| Formula | Symmetry | Case | Functional | Remark | Result | experimental value |
|---|---|---|---|---|---|---|
| CaLa₂O₄ | #227 | - | PBEsol | - | calculated lowest direct bandgap 3.885 eV | - |
| GaAl₄AsSb₄ | #160 | biaxial ε∥ = -1.5%, (0001) plane | HSE06 | - | calculated lowest direct bandgap 0.532 eV; ΔE vs. the undeformed cell 5.116 meV/atom; mean in-plane normal stress in the tension-positive convention -1.997 GPa | - |
| CdZnSeTe | R3m | +0.8% biaxial strain in the (10-10) plane | DD-RSH-CAM | - | calculated lowest direct bandgap 1.658 eV | - |
| wolframite indium niobate | - | - | optB88-vdW | - | calculated lowest direct bandgap 3.332 eV | - |
| HfO2 | Pca21 | -2% uniaxial strain along [010] | LDA | - | calculated lowest direct bandgap 4.445 eV | unstrained HfO2 (phase not stated): smallest direct gap = 5.9 eV |
| MgZn₄S₃Se₂ | #160 | uniaxially strained by +2.4% along [11̄00] | HSE06 | - | calculated lowest direct bandgap 2.516 eV; ΔE vs. the undeformed cell 3.090 meV/atom; σ (uniaxial, tension positive) 1.913 GPa | - |
| ZrSnO₄ | #65 | - | QSGW | - | calculated lowest direct bandgap 5.160 eV | - |
| Sn2PtS3Se3 | P3m1 | -2.4% uniaxial strain along [0001] | LDA | doubtful: the gap is so narrow that the bands may be crossed or inverted | calculated lowest direct bandgap 1.026 eV | - |
| Hf₂PtSe₆ | #148 | - | HSE06+D3(BJ) | - | calculated lowest direct bandgap 1.668 eV; directionally averaged hole effective mass (harmonic mean) 0.289 mₑ | - |
| BaSrSc₂S₆ | #8 | - | HSE06 | - | calculated lowest direct bandgap 3.352 eV | - |
| K2NaLiSSe | Pmm2 | +1% biaxial strain in the (100) plane | HSE12s | - | calculated lowest direct bandgap 3.468 eV | - |
| CdPb₂Se₃ | #164 | - | r²SCAN+rVV10 | - | calculated lowest direct bandgap 0.858 eV | - |
| LiAlTe₂O₈ | #12 | same cell size and shape as LiAlSe₂O₈ | r²SCANh | - | calculated lowest direct bandgap 2.854 eV | - |
| fluorite-type strontium chloride | #225 | biaxial ε∥ = +1.2%, (111) plane | evGW0@r²SCAN | - | calculated lowest direct bandgap 8.362 eV | unstrained SrCl2 (Fm-3m): band gap = 7.5 eV (Cl K and L2) |
| RbZnSb | #194 | - | HSE06 | - | calculated lowest direct bandgap 1.209 eV; directionally averaged hole effective mass (harmonic mean) 0.142 mₑ | - |
| MgCd₃Zn₂Se₆ | #156 | biaxial ε∥ = +2.4%, (112̄0) plane | HSE06 | - | calculated lowest direct bandgap 1.570 eV; ΔE vs. the undeformed cell 8.146 meV/atom; mean in-plane normal stress in the tension-positive convention 2.051 GPa | - |
| AuIn3As2Te2 | P-4m2 | - | HSE06 | - | calculated lowest direct bandgap 0.155 eV | - |
| Cd₄SSe₃ | #6 | biaxial ε∥ = -0.8%, (001) plane | LDA | - | calculated lowest direct bandgap 0.540 eV | - |
| RbBaHgBi | #216 | - | PBEsol | - | calculated lowest direct bandgap 0.973 eV | - |
| Mg4Si3GeN8 | P1 | +1.2% uniaxial strain along [010] | HSE06 | - | calculated lowest direct bandgap 5.439 eV | - |
| CdAl₄Sb₄S | #160 | - | LDA | - | calculated lowest direct bandgap 0.494 eV | - |
| half-Heusler TiPdSn | - | - | HSE06 | - | calculated lowest direct bandgap 1.688 eV | - |
| germanium monoxide | #198 | - | HSE06 | - | calculated lowest direct bandgap 3.638 eV | - |
| Sc₄Ge₂Br₃Cl | #8 | same cell size and shape as Y₄Ge₂Br₃Cl | HSE06+D3(BJ) | - | calculated lowest direct bandgap 0.885 eV | - |
| Na₂La₄Ta₂S₁₁O | #1 | P = 3 GPa | HSE06 | - | calculated lowest direct bandgap 2.338 eV | - |
| ZnAlPSe | #160 | (0001) in-plane biaxial strain of +2.4%, no out-of-plane cell relaxation | rSCAN | - | calculated lowest direct bandgap 2.340 eV | - |
| Sr2AlO3H | I4mm | - | HSE06 | - | calculated lowest direct bandgap 5.953 eV | - |
| BaC2 | C2/m | - | HSE06 | - | calculated lowest direct bandgap 3.463 eV | - |
| Rb2Mg2PSb | P4mm | - | TASK | - | calculated lowest direct bandgap 2.836 eV | - |
| ZnBiI | #63 | - | HSE06+D3(BJ) | - | calculated lowest direct bandgap 0.551 eV | - |
| β-germanium nitride | #176 | - | HSE06 | - | calculated lowest direct bandgap 3.764 eV | - |
| CN | #58 | +1% uniaxial deformation along [010], cell otherwise fixed | HSE06 | - | calculated lowest direct bandgap 6.101 eV; ΔE vs. the undeformed cell 1.076 meV/atom; σ (uniaxial, tension positive) 5.617 GPa | - |